Computed values

SevenNet-0+D3(BJ) (machine-learned potential) run on monoclinic Sc5GaN6 (C2/m) finished: E_form = -1.81 eV/atom
DFT (PBE) run on monoclinic CsGeI2Br (C2) finished: ρ_calc = 4.396 g/cm^3, mean nearest-neighbour (NN) spacing = 3.126 Å, a = 8.800 Å, b lattice parameter = 16.14 Å, lattice parameter c = 7.215 Å, lattice angle β of the conventional cell = 127.3 deg
DFT (PBEsol) run on GaAlN2 (R3m) finished: frequency of the lowest Γ-point optical mode (negative values denote imaginary frequencies) = 175.4 1/cm
Tersoff (force field) run on Ge3Si7 (R3m), at 6 GPa finished: average volume per atom = 19.6 Å³/atom
r2SCAN meta-GGA run on Ni2AuCuSn4 (P2/m) finished: average volume per atom = 18.7 Å³/atom
DFT-LDA run on GaMn (P4/mmm), on the lattice of NiMn finished: magnetization M = 0.00 Bohr magnetons per atom
r2SCAN meta-GGA run on orthorhombic CoNiSn2 (Pmm2), +2.4% strain applied along the [100] axis finished: density of states N(E) averaged over approximately E_F ± 0.2 eV = 0.324 states/eV per atom, ⟨v_F⟩ = 4.393 10⁵ m/s, spin polarization ratio near the Fermi energy = 20.31 %, largest atomic spin magnetic moment = 1.327 μB
DFT (PBEsol) run on GaS, sheet finished: IP = 6.32 eV
DFT (PBE) run on monoclinic KNaCo4Se4 (C2/m), -1.5% equibiaxial strain in (001) finished: density of states N(E) averaged over approximately E_F ± 0.2 eV = 0.795 states/eV per atom, spin polarization ratio near the Fermi energy = 28.57 %, largest atomic spin magnetic moment = 0.900 μB, elastic strain energy = 2.521 meV/atom, average of the two in-plane principal stresses (tension taken as positive) = -1.315 GPa
MACE-MPA-0 (machine-learned potential) run on tetragonal Co2FeCd (P4/mmm) finished: average volume per atom = 13.5 Å³/atom
PET-OMAD-S (machine-learned potential) run on cubic LaPb3 (Pm-3m) finished: longitudinal acoustic velocity (polycrystalline average) = 2.291 km/s, polycrystalline shear wave velocity = 0.902 km/s, Debye temperature from elastic wave velocities = 98.51 K
DFT (PBEsol) run on orthorhombic Se (Pmma), +1.2% equibiaxial strain in (100) finished: average volume per atom = 22.0 Å³/atom; vs measured: unstrained Se (P21/c): volume = 28.47 Å³/atom (173 K, diffraction)